DFT results

Calculations on GeSi7 [P-43m] (-0.75% biaxial strain in the (001) plane) with GFN1-xTB (tight binding) yield a strain energy per atom of 1.026 meV atom⁻¹ and an average in-plane stress (tensile positive) of -0.993 GPa.
With GGA-PBE, we obtain for B1 lanthanum monoantimonide a volume of 35 Å^3/atom. When LaSb (Fm-3m) is measured, the volume is 33.93 Å³/atom (diffraction).
Calculations on NaLaTi2S6 [P4/mmm] with GGA-PBE yield a near-Fermi-level density of states (DOS, window half-width ≈ 0.2 eV) of 0.215 states/eV per atom.
Calculations on B1 rubidium hydride ((001) in-plane biaxial strain of -3%, no out-of-plane cell relaxation) with MACE-MPA-0 (machine-learned potential) yield a strain energy per atom of 7.581 meV atom⁻¹ and an average in-plane stress (tensile positive) of -1.671 GPa.
Calculations on SiC [R-3m] with GFN1-xTB (tight binding) yield a bulk modulus B of 197 GPa. When SiC (cubic, F-43m) is measured, the bulk modulus is 225 GPa.
Calculations on InB2AlN4 [P3m1, trigonal] with PW91 yield an electron effective mass of 0.38 m_0.
Calculations on CsCl-type potassium bromide (under 4 GPa pressure) with GGA-PBEsol yield a static relative permittivity of 6. Measurements on KBr (NaCl structure, Fm-3m) at ambient pressure find a static permittivity of 4.78.
Calculations on Re4S3Se2Te3 [P3m1, trigonal] with PBE+D3(BJ) yield a ΔEf of -0.1 eV per atom.